Sc<sub>4</sub>In<sub>3</sub>YN<sub>8</sub> (Pm, no. 6), (001)-plane biaxial strain: +0.8% by DFT (r2SCAN) => electron effective mass 0.47 m_e
CuAlCl<sub>4</sub> (P2/m, no. 10), ε_[100] = -2.4%, uniaxial by PBE+D3(BJ) => strain energy 1.270 meV/atom, uniaxial stress σ (positive in tension) -0.687 GPa
Co<sub>2</sub>AuCu<sub>3</sub>Sn<sub>6</sub> (P312, no. 149) by LAK (remark: doubtful: it includes the strain energy of another functional's geometry) => formation enthalpy 0.2 eV per atom
Y<sub>3</sub>ScO<sub>6</sub> (R-3, no. 148) by DFT-PBEsol => V/N 14 Å³ per atom
Na<sub>6</sub>CSe (P-6m2, no. 187) by DFT-PBEsol => V/N 22 Å³ per atom
rock-salt TaC, ε_[001] = +3%, uniaxial by revPBE => V/N 12 Å³ per atom; vs measured: unstrained TaC (Fm-3m): volume 11.04 Å³/atom (diffraction)
Y<sub>2</sub>Si<sub>3</sub>N<sub>4</sub>O<sub>3</sub> melilite by SevenNet-0 (machine-learned potential) => formation enthalpy -2.1 eV per atom
GeSe, 2D sheet by HSE03 => calculated E<sub>g</sub> 1.2 eV
CoPt<sub>2</sub>NiSi<sub>2</sub> (R3m, no. 160), under 6 GPa pressure by WC => density of electronic states g(E) within roughly 0.2 eV on either side of the Fermi level 0.632 states/eV per atom
MgNi<sub>2</sub>Ga (Fm-3m, no. 225) by DFT-PBEsol => bulk modulus B<sub>0</sub> 138 GPa
AlVAs<sub>2</sub>I<sub>2</sub> (Cm, no. 8) by vdW-DF-cx => density of electronic states g(E) within roughly 0.2 eV on either side of the Fermi level 0.342 states/eV per atom, spin polarization near E<sub>F</sub> 19.58 %, maximum local spin moment 0.848 μB
Y<sub>5</sub>AlN<sub>6</sub> (P31m, no. 157) by PBE+D2 => calculated E<sub>g</sub>^dir 1.651 eV
TaWB<sub>4</sub> (P-6m2, no. 187), at the lattice parameters of ZrWB<sub>4</sub> by vdW-DF-C09 => density of electronic states g(E) within roughly 0.4 eV on either side of the Fermi level 0.263 states/eV per atom
Pb<sub>6</sub>S<sub>5</sub>Se (P-3m1, no. 164), (0001)-plane biaxial strain: +1.5% by DFT-PBE => cell parameter a 4.336 Å, c-axis lattice parameter 20.62 Å, D<sub>calc</sub> 7.330 g/cm3, average nearest-neighbor distance ⟨d<sub>NN</sub>⟩ 3.030 Å, smallest first-neighbour distance of selenium 3.100 Å, longest Se–X distance (X = first-shell neighbor) 3.100 Å
Sc<sub>5</sub>In<sub>2</sub>N<sub>7</sub> (C2/m, no. 12), (001) plane strained biaxially by -2.25%, remaining dimensions unchanged by DFT (r2SCAN) (remark: doubtful) => hole eff. mass (directional harmonic avg.) 0.619 m_e
ordered AlAs<sub>0.75</sub>Sb<sub>0.25</sub> (R3m, no. 160) by DFT (LDA) => lowest optical phonon frequency at Γ (imaginary shown as negative) 49.20 cm⁻¹
TiO<sub>2</sub>-B, ε_[010] = -2%, uniaxial by PET-OMAD-S (machine-learned potential) => strain energy 3.515 meV/atom, uniaxial stress σ (positive in tension) -4.726 GPa
In2Au2O3Se3 (C2), on the lattice of In2Au2O3S3 by DFT-PBEsol => average nearest-neighbor distance ⟨d<sub>NN</sub>⟩ 2.185 Å, average distance from the Se site to its 2 nearest neighbors 2.398 Å
Ba<sub>4</sub>AuCrO<sub>6</sub> (Cmcm, no. 63) by PBE+U => net spin moment 0.0 μ_B/atom
Y<sub>2</sub>Hf<sub>2</sub>O<sub>7</sub> pyrochlore, ε_[001] = +2%, uniaxial by DFT (r2SCAN) => V/N 13 Å³ per atom
AgCuIn4 (I422) by DFT (r2SCAN) => lowest optical phonon frequency at Γ (imaginary shown as negative) 57.41 cm⁻¹
Zn2SnSiO6 (R3) by GLLB-SC => hole eff. mass (directional harmonic avg.) 2.663 m_e
rock-salt ZrN (Fm-3m, no. 225) by DFT-PBE (remark: without LO-TO splitting) => ω<sub>max</sub>(Γ) 478 cm⁻¹
ScAlN2 (P4/mmm), +1.5% shear strain between [100] and [001] by vdW-DF-C09 => hole eff. mass (directional harmonic avg.) 0.321 m_e, strain energy 1.432 meV/atom, shear stress τ 3.055 GPa